Within HSE06, tetragonal V2Co in I4/mcm is found to have a theoretical band-gap energy of 0.00 eV.
When Al0.5Ga1.5O3 (alloy, monoclinic beta, C2/m) is measured, the band gap is 5.15 eV (film, XPS energy loss onset). Within HSE06, orthorhombic Ga3AlO6 in Cmc21 is found to have a theoretical band-gap energy of 3.93 eV.
triclinic C12H11Cl3CoN6 in P-1 was studied in RS-DDH, where its theoretical band-gap energy equals 5.01 eV.
Within HSE06, tetragonal SrCoHgGa2 in P4/mmm is found to have a theoretical band-gap energy of 0.00 eV.
Within rev-vdW-DF2, Cd4Sn3S7 in Imm2 (on the lattice of Pb4Sn3S7) (remark: doubtful: a control may not isolate what it is meant to, or may not be quite as described) is found to have a theoretical band-gap energy of 0.21 eV.
Experiment gives CdTe (phase not stated) a band gap of 1.44 eV (298 K, one of two polymorphs). orthorhombic CdTe in Pnma was studied in B3PW91, where its theoretical band-gap energy equals 2.00 eV.
cubic Hf6TlGaN in F-43m was studied in r²SCAN, where its theoretical band-gap energy equals 0.00 eV.
Within MVS, rhombohedral Se7O6F30 in R-3 is found to have a theoretical band-gap energy of 2.99 eV.
orthorhombic SrAu2GeS4 in I222 was studied in evGW0@r2SCAN, where its theoretical band-gap energy equals 1.74 eV.
Within r2SCAN+rVV10, triclinic C4H12I4N2 in P-1 (at 3 GPa) is found to have a theoretical band-gap energy of 1.83 eV.
In4Al3N7 in R3m was studied in HSE06, where its theoretical band-gap energy equals 2.49 eV.
monoclinic Ag2ZnSiS2Te2 in Cm was studied in HSE06, where its theoretical band-gap energy equals 1.43 eV.
Within r²SCAN, orthorhombic SrAu2SnSe4 in I222 is found to have a theoretical band-gap energy of 1.18 eV.
orthorhombic Al5PAs3Sb in Imm2 was studied in HSE06, where its theoretical band-gap energy equals 1.72 eV.
Experimentally, unstrained Pd2Se (phase not stated) has a band gap of 0 eV (a metal, no gap). Within N12-SX, Pd2Se in P63/mmc (on the lattice of Pd2Te) is found to have a theoretical band-gap energy of 0.00 eV.
Experiment gives BaBi2O6 (P-31m) at ambient pressure an optical gap of 1.93 eV (diffuse reflectance). Within r²SCAN, BaBi2O6 in P-31m (at 7.5 GPa) is found to have a theoretical band-gap energy of 1.98 eV.